| Formula | Space group | System | measured | Functional | Remark | Result |
|---|---|---|---|---|---|---|
| scandium indium gallium oxide ScInGa2O6 | R3, no. 146 | +4.5% shear deformation between [1-100] and [11-20] | - | DFT-PBE | doubtful | orientationally averaged effective hole mass (harmonic average) 1.723 m_0 |
| Ba2MgCl4I2 | I4/mmm, no. 139 | at p = 1 GPa | - | DFT-PBEsol | - | orientationally averaged effective hole mass (harmonic average) 1.176 m_0 |
| layered perovskite Rb2MgF4 | - | - | - | DFT-PBEsol | doubtful | orientationally averaged effective hole mass (harmonic average) 4.016 m_0 |
| ScGa4BN6 | P3m1, no. 156 | - | - | DFT-PBEsol | - | orientationally averaged effective hole mass (harmonic average) 0.709 m_0 |
| Sc3InN4 | Cmmm | -1% uniaxial strain along [001] | - | revPBE | - | orientationally averaged effective hole mass (harmonic average) 0.386 m_0 |
| Cs2AgSbBr6 double perovskite | Fm-3m | - | - | DFT-r2SCAN | - | orientationally averaged effective hole mass (harmonic average) 0.358 m_0 |
| gallium aluminum arsenide Ga5AlAs6 | P3m1, no. 156 | uniaxial [1-100] strain of +1.6% | - | DFT-PBE | doubtful: the gap is so narrow that the bands may be inverted | orientationally averaged effective hole mass (harmonic average) 0.045 m_0 |
| ordered Rb0.5K0.5NbO3 | P4/mmm, no. 123 | uniaxial [001] strain of +1.6% | - | DFT-r2SCAN | doubtful | orientationally averaged effective hole mass (harmonic average) 1.478 m_0 |
| Li6S2HI | C2, no. 5 | +3% biaxial strain parallel to (001), zero out-of-plane strain | - | DFT-PBEsol | - | orientationally averaged effective hole mass (harmonic average) 1.159 m_0; mean in-plane normal stress in the tension-positive convention 1.844 GPa |
| CrBr3 (chromium tribromide) | R-3, no. 148 | - | ordered moment = 2.83 μB (rhombohedral BiI3 type, for Cr, polarized neutron diffraction) | rev-vdW-DF2 | - | orientationally averaged effective hole mass (harmonic average) 2.775 m_0; maximum local spin moment 2.905 μ_B |
| lanthanum bismuth aluminum oxide LaBiAl2O6 | I-42m, no. 121 | uniaxial [100] strain of -0.75% | - | DFT-PBEsol | doubtful | orientationally averaged effective hole mass (harmonic average) 1.153 m_0 |
| lead tin titanium oxide Pb2SnTiO6 | P21/c, no. 14 | ε_biax = -1.5% in the (001) plane | - | DFT-PBEsol | - | orientationally averaged effective hole mass (harmonic average) 0.664 m_0; total energy per atom referenced to zero strain 5.740 meV per atom; mean in-plane normal stress in the tension-positive convention -4.928 GPa |
| Sc2NF2Br | P-6m2 | - | - | DFT-PBEsol | - | orientationally averaged effective hole mass (harmonic average) 1.147 m_0 |
| ordered Sb2S1.5Se1.5 | Pm, no. 6 | uniaxial [010] strain of -0.5% | - | r2SCAN+D3(BJ) | - | orientationally averaged effective hole mass (harmonic average) 1.135 m_0 |
| ordered Ge0.1Si0.9 | I-4, no. 82 | - | - | DFT-r2SCAN | - | orientationally averaged effective hole mass (harmonic average) 0.211 m_0 |
| Mg6SSe5 | Cm, no. 8 | - | - | vdW-DF-cx+U | - | orientationally averaged effective hole mass (harmonic average) 0.601 m_0 |